When orthorhombic ZrTaSi$_2$ (Pmc2$_1$) is calculated with DFT (PBE), the E$_{form}$ is -0.66 eV per atom.
We ran PET-MAD-S 1.6 (machine-learned potential) on hexagonal ScTaP$_2$ (P6$_3$/mmc) and found that its atomic volume is 17.1 Å^3/atom.
When monoclinic Cu$_2$GeS$_3$ is calculated with DFT (PBEsol), the theoretical band gap E$_g$ is 0.17 eV. Experimentally, it has a band gap of 1.65 eV (powder, 295 K, quantum-efficiency edge).
When tetragonal YGe$_2$NbO$_8$ (I$\bar{4}$) is calculated with DFT (PBEsol), the ρ is 5.971 g/cm^3, the mean nearest-neighbor separation is 1.851 angstrom, the unit-cell parameter a is 4.868 angstrom and the c lattice constant is 10.68 angstrom.
When trigonal ordered Mg$_{0.5}$Zn$_{0.5}$O (P3m1) ((0001) plane strained biaxially by +1.5%, remaining dimensions unchanged) is calculated with optB88-vdW, the lowest zone-center optical phonon frequency (negative if imaginary) is 142.9 cm⁻¹.
We ran PET-MAD-S 1.6 (machine-learned potential) on Al2Cu (P-3m1) (+1.5% uniaxial strain along [1-100]) and found that its E$_{strain}$ is 1.140 meV per atom and its longitudinal stress in uniaxial tension (+) or compression (−) is 1.665 GPa.
We ran MACE-MPA-0 (machine-learned potential) on GeNbO4 (R-3m) and found that its E$_{form}$ is -1.90 eV per atom.
When CuInPCl (I212121) (+2% biaxial strain in the (001) plane) is calculated with DFT (PBEsol), the atomic volume is 22.8 Å^3/atom.
When monoclinic NbVGa$_6$ (C2/m) is calculated with DFT (PBEsol), the E$_{form}$ is -0.30 eV per atom.
When orthorhombic GaAlSbBi (Pmm2) is calculated with PET-MAD-S 1.6 (machine-learned potential), the atomic volume is 30.7 Å^3/atom.
We ran DFT (PBE) on rock salt CsBr and found that its theoretical band gap E$_g$ is 4.27 eV. Experimentally, CsBr (Pm-3m) has a band gap of 7.3 eV.
We ran SCAN on hexagonal AgInPCl (P$\bar{6}$m2) (at p = 4 GPa) and found that its atomic volume is 23.6 Å^3/atom.
When hexagonal TaN (P6$_3$/mmc) is calculated with PET-OMAD-S (machine-learned potential), the C$_{44}$ is 219.1 GPa, the ν$_H$ is 0.242, the longitudinal sound velocity v$_l$ (polycrystalline) is 6.162 km/s, the transverse sound velocity v$_t$ of the polycrystalline aggregate is 3.596 km/s and the Debye temperature from elastic constants is 540.0 K.
When hexagonal Ni$_6$CSi$_2$ (P$\bar{6}$2m) is calculated with WC, the theoretical band gap E$_g$ is 0.00 eV.
We ran SevenNet-l3i5 (machine-learned potential) on trigonal PbSi$_7$C$_8$ (P3m1) (remark: without LO-TO splitting) and found that its ω$_{max}$(Γ) is 894 cm⁻¹.
We ran rSCAN on tetragonal SbTiO$_3$ (P4mm) and found that its net spin moment is 0.18 μB per atom.